BEEF-vdW run on MgY3Sc3Se8 (space group R-3m) finished: near-Fermi-level density of states (DOS, window half-width ≈ 0.4 eV) = 0.331 states/eV per atom
LDA run on lacunar spinel Mo4GaS8 (space group F-43m) finished: largest atomic spin magnetic moment = 0.000 Bohr magnetons
PBEsol run on orthorhombic O1 S2 Sr1 (space group Aea2) (remark: doubtful) finished: ε_∞ (isotropic average) = 4.960, isotropically averaged refractive index n(λ → ∞) = 2.227
SevenNet-0 (machine-learned potential) run on Rb2CrCl4 (space group I4/mmm) finished: enthalpy of formation = -1.7 eV per atom
PBEsol run on cubic barium hexaboride (space group Pm-3m) finished: atomic volume = 11 A^3/atom [lab value: volume = 11.11 Å³/atom (diffraction)]
HLE16 run on quartz-type germanium oxide, Ir on the Ge site, 1 out of 9 finished: theoretical largest gap near E_F = 1.074 eV, theoretical energy gap between occupied and unoccupied states = 1.074 eV [lab value: undoped GeO2 (hexagonal, quartz type, P3121): band gap = 6.6 eV]
HSE06 run on rhombohedral Ga3 In1 O8 Sr2 (space group R-3m) finished: Debye temperature from elastic constants = 346.6 K
r2SCAN+D3(BJ) run on hexagonal Au1 O2 Rh1(10-10) surface (space group P6_3/mmc), 10.6-Å-thick slab finished: surface energy γ = 1.5 J/m2